HSEsol run on CdBaSb2 (I4/mmm) finished: total magnetic moment per atom = 0.00 μ_B/atom
r2SCAN+rVV10 run on Bi2CsBS5 (P21/m) finished: atomic volume = 25.4 Å^3/atom
r2SCAN+U run on Cr3F7 (C2/m) finished: mass density = 3.73 g/cm^3
r2SCAN+rVV10 run on Ti5K2O8N2 (C2/m) finished: calculated min. direct gap = 1.09 eV
r²SCAN run on V4O11P2 (P-1) finished: enthalpy of formation = -2.59 eV per atom
r²SCAN run on U8P3S4 (R-3m) finished: atomic volume = 23.7 Å^3/atom
r²SCAN run on Rb2PH2 (Cm) finished: mass density = 2.54 g/cm^3, atomisation energy per atom = 2.26 eV per atom
r2SCAN+rVV10 run on MgMnS2 (R-3m) finished: mass density = 3.43 g/cm^3, energy relative to the most stable decomposition products = 23 meV atom⁻¹, atomisation energy per atom = 4.24 eV per atom
r²SCAN run on Zr5Sn3Ge (P63/mcm) finished: mass density = 7.60 g/cm^3, energy relative to the most stable decomposition products = -59 meV atom⁻¹, atomisation energy per atom = 5.46 eV per atom, DOS at the Fermi level = 0.50 per eV per atom
r²SCAN run on Al3LaCa2Si3 (P-62m) finished: mass density = 3.13 g/cm^3, energy relative to the most stable decomposition products = 10 meV atom⁻¹, atomisation energy per atom = 4.19 eV per atom, DOS at the Fermi level = 0.33 per eV per atom
r²SCAN run on CuLu3O5 (R3m) finished: mass density = 8.94 g/cm^3, energy relative to the most stable decomposition products = 111 meV atom⁻¹, atomisation energy per atom = 6.64 eV per atom
r²SCAN run on AlGaAu (F-43m) finished: total magnetic moment per atom = 0.00 μ_B/atom
r²SCAN run on Sn6Ir3Mg (I4/mmm) finished: total magnetic moment per atom = 0.00 μ_B/atom
r²SCAN run on Fe2CuO2F4 (P21/c) finished: total magnetic moment per atom = 0.00 μ_B/atom
r2SCAN+U run on Tc2NiMgO6 (R3) finished: energy relative to the most stable decomposition products = 22 meV atom⁻¹
r2SCAN+U run on NiAg3F6 (P21/c) finished: atomic volume = 13.4 Å^3/atom
r²SCAN run on OsScC2 (Cmcm) finished: maximum magnetic moment on an individual atom = 0.18 μ_B, magnetization = 0.07 T, Fermi-level spin polarization magnitude = 3 %, energy by which FM order is favored over the best competing order = 0.0 meV per magnetic atom
diffusion Monte Carlo on cohesion (with LDA's fixed nodes, against r2SCAN) run on gamma-P3N5 finished: ΔE_coh (DMC − DFT) = -0.03 eV per atom
r²SCAN run on PtMgSi (Pnma) finished: mass density = 8.58 g/cm^3, energy relative to the most stable decomposition products = 5 meV atom⁻¹, atomisation energy per atom = 4.79 eV per atom, DOS at the Fermi level = 0.28 per eV per atom
r²SCAN run on Mg2Ag2TeO6 (C2/m) finished: high-frequency dielectric constant ε_∞ (r2SCAN) = 3.65
r2SCANh run on Cu11Cs14O13 (C2) finished: electronic band gap (r2SCANh hybrid meta-GGA) = 1.76 eV, minimum direct gap minus fundamental gap from r2SCANh = 0.01 eV
r²SCAN run on Rh2RbP2 (I4/mmm) finished: atomic volume = 21.1 Å^3/atom
HSE06 run on NbI3Br2 (C2/m) finished: calculated band-gap energy = 1.73 eV
HSEsol run on BaAgBr3 (Pnma) finished: total magnetic moment per atom = 0.00 μ_B/atom
r2SCAN+rVV10 run on ScOBr (Pmmn) finished: min ω_opt(Γ) = 48 cm⁻¹, maximum zone-center phonon frequency with LO-TO splitting = 640 cm⁻¹
HSE06 run on Be4Cl3F5 (P1) finished: calculated min. direct gap = 8.08 eV
PBE+U run on LiCoF4 (Pnc2) finished: atomic volume = 11.1 Å^3/atom [experiment: LiCoF4 (P21/c): volume = 10.61 Å³/atom (diffraction)]
PBEsol run on V2P (Pmmn) finished: mass density = 5.97 g/cm^3, DOS at the Fermi level = 0.95 per eV per atom
r2SCAN+U run on NiO2H (C2/c) finished: calculated min. direct gap = 1.08 eV
r2SCAN+U run on Ba3NiO5 (I4/mcm) finished: energy by which FM order is favored over the best competing order = 14 meV per magnetic atom
r2SCAN, at 300 K with vibrations run on KC4N3 (R-3c) finished: vibrationally corrected r²SCAN volume at 300 K = 17.58 Å^3/atom
r2SCAN+rVV10 run on Bi2Pb2Pt3La2 (I-4m2) finished: enthalpy of formation = -0.77 eV per atom